First-principles data

formula; symmetry; system; observed; functional; remark; result
ordered Ta0.5Nb0.5N; P4/mmm; -; -; PBE; -; "unit-cell parameter a 3.122 Å; unit cell dimension c 4.420 Å; density 11.64 g/cm3; mean nearest-neighbour (NN) spacing 2.207 Å"
zinc-blende aluminium nitride; -; +1.5% axial strain along [111] at fixed cross-section; "unstrained AlN (phase not stated): refractive index = 2.2 (visible light); unstrained AlN (zinc blende, F-43m): electronic permittivity = 4.2"; PBE; -; "lowest optical-branch frequency at the BZ center (negative for an imaginary mode) 620.8 1/cm; orientationally averaged electronic relative permittivity εr,∞ 4.617; zero-frequency electronic refractive index (directional average) 2.149; ne − no 0.012"
Sr2CrN3; P-1; -; a = 5.718, b = 5.954, c = 6.659 Å (single crystal, 173 K, single-crystal X-ray diffraction, on the paper's own axes); r2SCAN; -; "unit-cell parameter a 5.721 Å; cell length b 5.968 Å; unit cell dimension c 6.660 Å; density 4.758 g/cm3; mean nearest-neighbour (NN) spacing 2.049 Å; shortest N nearest-neighbour distance 1.713 Å"
YSc2In2N5; Cm; -; -; SevenNet-0 (machine-learned potential); -; "GH 81.04 GPa; VRH Young's modulus 208.2 GPa; isotropic Poisson ratio (VRH) 0.285; longitudinal acoustic velocity (polycrystalline average) 6.585 km s⁻¹; shear sound speed (polycrystalline) 3.613 km s⁻¹; Debye temperature ΘD from the average sound velocity 512.7 K"
Zn7S5Se2; R3m; -; -; PBEsol; -; "density 4.574 g/cm3; mean nearest-neighbour (NN) spacing 2.340 Å; unit-cell parameter a 3.845 Å; unit cell dimension c 65.99 Å; ⟨dNN⟩ (Zn site, 4-fold coordination) 2.356 Å"
ordered Rb1.5K1.5AgO; P-4m2; -; -; PBE+U; doubtful: the gap is so narrow that the bands may be inverted; CBM effective mass 0.30 mₑ
Janus SnSSe; P3m1; -; -; PET-MAD-S 1.6+D3(BJ) (machine-learned potential); -; volume 24.4 Å³/atom
VN; Fm-3m; -; VN (B1, Fm-3m): bulk modulus = 268 GPa (film on MgO substrate); PBEsol; -; K0 346 GPa
PbAl2B2O7; R32; -; -; PBEsol; -; harmonic mean of the directional hole effective masses 2.991 mₑ
disodium metasilicate; Cmc2_1; -; volume = 12.58 Å³/atom (diffraction); PET-OMat-S (machine-learned potential); -; volume 13.3 Å³/atom
Mg3ZnO4; P4/mmm; -; -; PBEsol; -; K0 167 GPa
Ga3AlO6; R3; +1% biaxial strain in the (0001) plane; -; PBE; -; volume 9.9 Å³/atom
zinc-blende indium(III) nitride; -; -; InN (P63mc): bulk modulus = 125.5 GPa (powder, x-ray diffraction in a diamond-anvil cell); r2SCAN+D4; -; K0 141 GPa
copper(II) oxide; P6_3/mmc; under 1 GPa; -; SCAN; doubtful; D(E) averaged from about 0.4 eV below to about 0.4 eV above EF 0.831 states/eV per atom
Nb4BCO2; P-3m1; -; -; SevenNet-0 (machine-learned potential); without LO-TO splitting; maximum zone-center phonon frequency (no LO-TO splitting) 642 1/cm
Mn5Pt2Pd3; P2/m; (010) biaxial strain, ε = +2.4%; -; PBE; -; "unit-cell parameter a 7.038 Å; cell length b 2.915 Å; unit cell dimension c 7.634 Å; density 10.50 g/cm3; mean nearest-neighbour (NN) spacing 2.730 Å; shortest Pt nearest-neighbour distance 2.721 Å"